{"formula": "Pd2CoZr3Ge3", "sg": "Amm2", "xc": "MACE-MPA-0 (machine-learned potential)", "remark": "without LO-TO splitting", "top optical phonon [cm-1]": 237}
{"formula": "C20H14N2S6", "sg": "P21/c", "case": "at 3 GPa", "xc": "DD-RSH-CAM", "calculated band gap [eV]": 1.90}
{"formula": "ordered Hf0.5Zr0.5I2Cl", "sg": "C2", "case": "-1% biaxial strain in the (001) plane", "xc": "HSE06+D3(BJ)", "remark": "doubtful", "calculated band gap [eV]": 0.54}
{"formula": "URuSb2", "sg": "P4/nmm", "xc": "DFT-LDA", "net moment [μB/atom]": 0.26}
{"formula": "Ag6Ni5Mn", "sg": "Immm", "xc": "SevenNet-0 (machine-learned potential)", "remark": "without LO-TO splitting", "top optical phonon [cm-1]": 207}
{"formula": "Cs2MnBr4", "sg": "I4/mmm", "xc": "HISS", "remark": "not the ground state", "mean electron mass [m_e]": 0.37}
{"formula": "CdSrRb2As2", "sg": "P-4m2", "xc": "HSE06 hybrid DFT", "remark": "doubtful", "hole mass (harmonic mean over directions) [m_e]": 0.884}
{"formula": "Pd2B", "sg": "Pnnm", "case": "at 4 GPa", "xc": "rSCAN", "density of states within about 0.2 eV of the Fermi level [states/eV per atom]": 0.258}
{"formula": "xenon", "sg": "Im-3m", "xc": "r2SCAN+rVV10", "volume [Å³/atom]": 58.8}
{"formula": "CuLi2PS4", "sg": "I-42m", "xc": "DFT (PBEsol)", "mean electron mass [m_e]": 0.48}
{"formula": "C4H10Se", "sg": "P21", "case": "at 3 GPa", "xc": "rVV10", "lattice constant a [Å]": 4.987, "lattice constant b [Å]": 4.736, "lattice constant c [Å]": 10.08, "density [g/cm³]": 1.934, "mean distance to the nearest neighbour [Å]": 1.149, "shortest distance from Se to its first shell of neighbours [Å]": 1.490}
{"formula": "Ti2HfBa3O9", "sg": "Amm2", "xc": "DFT (PBEsol)", "remark": "doubtful", "hole mass (harmonic mean over directions) [m_e]": 1.386}
{"formula": "SnNiCo2", "sg": "P4/mmm", "xc": "RPA@PBEsol", "remark": "doubtful: it includes the strain energy of another functional's geometry", "energy of formation [eV/atom]": 0.01}
{"formula": "GaSe", "sg": "Pnnm", "xc": "HSE06 hybrid DFT", "onset of strong absorption (10 per μm) [eV]": 2.462, "reflectance at 589 nm [%]": 35.54, "refractive index at 589 nm": 3.952, "extinction coefficient at 589 nm": 0.006, "refractive index at 193 nm": 1.804, "extinction coefficient at 193 nm": 2.530, "expt.": "GaSe (phase not stated): refractive index = 3 (at 514 nm, coarsely rounded value)"}
{"formula": "In6BSb7", "sg": "R3", "xc": "HISS", "calculated band gap [eV]": 0.91}
{"formula": "NaHgSe", "sg": "C2/m", "case": "+2% uniaxial strain along [001]", "xc": "B3PW91", "calculated smallest direct gap [eV]": 2.353}
{"formula": "LuN2", "sg": "Fm-3m", "xc": "PET-OMat-S (machine-learned potential)", "volume [Å³/atom]": 12.8}
{"formula": "PdKCsSi2", "sg": "P3m1", "case": "on the lattice of CsRbPdSi2", "xc": "HSE06 hybrid DFT", "remark": "doubtful", "hole mass (harmonic mean over directions) [m_e]": 0.550}
{"formula": "GaAlCuCo2Ti", "sg": "Amm2", "xc": "DFT (PBEsol)", "density of states within about 0.4 eV of the Fermi level [states/eV per atom]": 0.593, "energy relative to the Pmm2 order with 50% unlike pairs [meV/atom]": 3.177}
{"formula": "delafossite CuScO2", "sg": "R-3m", "xc": "HSE06 hybrid DFT", "calculated smallest direct gap [eV]": 3.713, "shear modulus (Hill average) [GPa]": 48.94, "Young's modulus (Hill average) [GPa]": 132.1, "elastic constant C11 [GPa]": 226.2, "elastic constant C12 [GPa]": 70.69, "elastic constant C13 [GPa]": 97.38, "expt.": "optical gap = 3.88 eV (3-layer polytype, powder, UV-vis absorption spectra)"}
{"formula": "Zn4Mg3STe6", "sg": "R3m", "xc": "PBEsol+D3(BJ)", "remark": "doubtful: it includes the strain energy of another functional's geometry", "energy of formation [eV/atom]": -0.49}
{"formula": "Cu3PdMg2", "sg": "R-3m", "case": "on the lattice of Mg2NiCu3", "xc": "DFT (PBEsol)", "density of states within about 0.2 eV of the Fermi level [states/eV per atom]": 0.312}
{"formula": "Sn2Pd6Sc", "sg": "P-62m", "xc": "r2SCAN meta-GGA", "density of states within about 0.2 eV of the Fermi level [states/eV per atom]": 0.270, "shear modulus (Hill average) [GPa]": 42.23, "Young's modulus (Hill average) [GPa]": 115.0, "elastic constant C11 [GPa]": 224.0, "elastic constant C12 [GPa]": 126.3, "elastic constant C13 [GPa]": 110.4}
{"formula": "Al3In3P2As4", "sg": "P3m1", "case": "-1.5% biaxial strain in the (0001) plane", "xc": "DFT (PBEsol)", "volume [Å³/atom]": 24.0}
{"formula": "AlCo4Ti5", "sg": "P4/mmm", "case": "-3% biaxial strain in the (110) plane", "xc": "AM05", "remark": "doubtful", "net moment [μB/atom]": 0.16}
{"formula": "NiPtAu2Ag4", "sg": "Pm", "case": "+1.5% biaxial strain in the (001) plane", "xc": "DFT (PBEsol)", "volume [Å³/atom]": 15.9}
{"formula": "W2TiS2Se4", "sg": "P3m1", "case": "-1.2% uniaxial strain along [11-20]", "xc": "r2SCAN+D3(BJ)", "lattice constant a [Å]": 3.306, "lattice constant c [Å]": 19.54, "density [g/cm³]": 7.194, "mean distance to the nearest neighbour [Å]": 2.491, "shortest distance from S to its first shell of neighbours [Å]": 2.421, "longest distance from S to its first shell of neighbours [Å]": 2.430}
{"formula": "ZnAlNSe", "sg": "R3m", "xc": "optPBE-vdW", "bulk modulus [GPa]": 99}
{"formula": "Sn2TiMnY", "sg": "I-4m2", "xc": "DFT (PBEsol)", "remark": "doubtful", "energy of formation [eV/atom]": -0.31}
{"formula": "Zn2NiIr2OsTa2", "sg": "C222", "case": "at 5 GPa", "xc": "DFT (PBEsol)", "density of states within about 0.4 eV of the Fermi level [states/eV per atom]": 0.413}
{"formula": "Zn4Mg3Te7", "sg": "Cm", "xc": "r2SCAN meta-GGA", "mean electron mass [m_e]": 0.15}
{"formula": "Pt7Co", "sg": "I4/mmm", "case": "-0.8% biaxial strain in the (001) plane", "xc": "SOGGA", "volume [Å³/atom]": 14.3}